Within GGA-PBE, an iron-on-germanium substitution (Fe_Ge) (site 1 of 2) in ordered Ge0.5Si0.5O2 in Pmmm (doped with 25% iron) is found to have a net spin moment of the cell of 2 μB and a largest spin moment on one atom of 1.859 μB.
Within LAK, a (001) slab of scrutinyite-type SnO2 (film thickness 7.9 Å) (remark: doubtful: it includes the strain energy of another functional's geometry) is found to have a surface energy of 1.8 J/m².
A neutral nitrogen self-interstitial (N_i) in Sc5InN6 in C2/m (calculated in a cell of 24 atoms) was studied in GGA-PBE (remark: doubtful), where its net spin moment of the cell equals 0.499 μB and its largest spin moment on one atom equals 0.117 μB.
Within WC, the (001) surface of rutile TiO2 in P42/mnm (7.4 Å film) is found to have an ionization energy of 5.6 eV. When it is measured, the ionisation energy is 7.36 eV (single crystal, (001) face, photoelectron spectroscopy).
Within PBE+D3(BJ), a tellurium-on-bromine substitution (Te_Br) (site 2 of 4) in ordered Hf0.5Zr0.5Br4 in P2 (1 of 32 replaced) is found to have a net spin moment of the cell of 1 μB and a largest spin moment on one atom of 0.392 μB.
Within GGA-PBE, the (010) surface of TiSi2 in Immm (8.5 Å film) is found to have a work function of 4.3 eV. Experimentally, TiSi2 (Fddd) has a work function of 3.95 eV.
Within PET-OMat-S (machine-learned potential), a (11-20) slab of ordered Mg0.25Cd0.75Te in R3m (film thickness 4.6 Å) is found to have a surface energy of 0.2 J/m².
ordered Cs0.5K0.5F in P4/mmm was studied in WC, where its electron effective mass equals 0.48 electron masses.
A (11-20) slab of MgGeN2 in P3m1 (film thickness 8.1 Å) was studied in PBE+D3(BJ) (remark: doubtful: it includes the strain energy of another functional's geometry), where its surface energy equals 1.5 J/m².
A neutral silicon-site vacancy (V_Si) (site 3 of 3) in HfSi3O8 in P2 (calculated in a cell of 24 atoms) was studied in r²SCAN, where its theoretical widest gap near the Fermi level equals 4.517 eV and its theoretical gap between filled and empty levels equals 0.000 eV.
A (100) slab of WGeSi in Cmmm (film thickness 7.0 Å) was studied in GGA-PBE, where its density of states within about 0.2 eV of the Fermi level equals 0.684 states/eV per atom.
Within PET-OMat-S (machine-learned potential), a neutral silicon-site vacancy (V_Si) (site 2 of 2) in HfZrSi2O8 in I-4m2 (supercell size: 36 atoms, reference: pure elements) is found to have a formation energy of 14.6 eV.
Within GGA-PBEsol, NbTa3O8 in P2/m is found to have a density of states within about 0.4 eV of the Fermi level of 0.425 states/eV per atom.
A (010) slab of alpha-HAlO2 (film thickness 5.7 Å) was studied in GGA-PBEsol, where its distance between the film's outermost nuclei equals 4.879 Å and its shortest distance between two atoms equals 1.021 Å.
Within PBE+D3(BJ), a two-dimensional crystal of t-BaSnF4 (N = 2 layers) is found to have a cleavage energy of 0.3 J/m².
Within GGA-PBEsol, NaBiS2 in Fdd2 is found to have a lattice constant a of 7.943 Å, a lattice constant b of 11.62 Å, a lattice constant c of 7.945 Å, a density of 5.363 g/cm³, a mean distance to the nearest neighbour of 2.761 Å and a shortest distance between two atoms of 2.746 Å.
epsilon-In2S3 was studied in PET-MAD-S 1.6+D3(BJ) (machine-learned potential), where its formation energy equals -0.8 eV per atom. Measurements on In2S3 (I41/amd) find a formation enthalpy of -356 kJ/mol.
Mg3TeSe2 in Cmc21 was studied in GGA-PBEsol, where its formation energy equals -1.1 eV per atom.
ordered In0.5Ga0.5As in Amm2 was studied in PET-OMAD-S+D3(BJ) (machine-learned potential), where its volume equals 25 Å³ per atom.
The (001) surface of In in I4/mmm (9.2 Å film) was studied in GGA-PBE, where its density of states within about 0.2 eV of the Fermi level equals 0.545 states/eV per atom.
A neutral oxygen self-interstitial (O_i) in SiO2 in P-1 (calculated in a cell of 36 atoms) was studied in LAK, where its theoretical widest gap near the Fermi level equals 5.349 eV and its theoretical gap between filled and empty levels equals 5.349 eV. Experiment gives undoped SiO2 (amorphous, fused silica) a band gap of 9.0 eV (298 K).
Within revPBE, a neutral Li-on-Al antisite in LiAlBr4 in Cmmm (48-atom cell, from the pure elements) (remark: doubtful: it includes the strain energy of another functional's geometry) is found to have a formation energy of 2.3 eV.
Within PBE+D3(BJ), a sheet of Sb2SeSTe in P2/m (1 layer) is found to have a mean distance to the nearest neighbour of 2.788 Å, a height between the outermost atoms of 7.263 Å, a lattice constant a of 4.038 Å and a lattice constant b of 6.995 Å.
Within r²SCAN, Y2Si3N4O3 in P-421m (remark: doubtful: it includes the strain energy of another functional's geometry) is found to have a formation energy of -2.4 eV per atom.